Formula & Space group & System & Theory & Result & measured \\
\hline
rhombohedral ordered Ge$_{0.5}$Si$_{2.5}$N$_{4}$ & R$\bar{3}$m & +0.8% biaxial strain parallel to (0001) & DFT-PBE & E(ε) − E(0) 2.403 meV atom⁻¹; average in-plane stress (σ$_{xx}$ + σ$_{yy}$)/2 (tensile > 0) 5.687 GPa & - \\
tetragonal MgO (magnesium oxide) & P4$_{2}$/mnm & in the ZnO lattice & DFT-PBEsol & bulk modulus K 118 GPa & unstrained MgO (Fm-3m): bulk modulus = 164 GPa \\
AlPTe4 & I222 & - & PBE+D3(BJ) & formation enthalpy 0.03 eV/atom & - \\
cubic zirconium nitride & - & - & DFT (LDA) & N(E) within ~0.2 eV of E$_{F}$ 0.340 states/eV per atom; average Fermi velocity 10.04 10⁵ m/s & - \\